crystal, symmetry, case, observed, method, remark, result
SrAu5, "P6/mmm, no. 191", -, "a = 5.627, c = 4.616 Å (diffraction)", DFT-r2SCAN, "doubtful: the k-mesh, or the interpolation on it, may be too coarse", unit-cell parameter a 5.638 Å; unit cell dimension c 4.641 Å; mass per unit volume 13.94 g/cm^3; average nearest-neighbour interatomic distance 2.897 Å; average distance from Sr to its 18 nearest neighbors 3.519 Å
Ga5P2As3, "R3m, no. 160", -, -, PBE+D3, doubtful: it includes the strain energy of another functional's geometry, formation enthalpy -0.4 eV atom⁻¹
orthorhombic ZnSiN2(100) surface, "Pna21, no. 33", 10.5 Å thick layer, -, DFT-PBEsol, -, CBM depth below vacuum 3.5 eV
B1 TlCl, -, "neutral Cu interstitial (Cu_i), Tl-rich case, periodic cell with 32 atoms", -, DFT-PBE, doubtful: it includes the strain energy of another functional's geometry, defect formation enthalpy ΔH_f 2.1 eV
Na2Bi2S3O, "Imm2, no. 44", -, -, mBJ, -, conduction-band effective mass 0.45 m_e
Hf2ZrSnO8, "Cm, no. 8", -, -, SevenNet-l3i5 (machine-learned potential), -, bulk elastic modulus 172 GPa
Ge2Si5, R3m, "Ga substituting for Si (site 3 of 10), 1 in 30", -, SevenNet-l3i5 (machine-learned potential), -, substitution energy E_sub 0.2 eV
Sr2SnTiO6, "Fm-3m, no. 225", -, -, HSEsol, -, theoretical bandgap energy 4.6 eV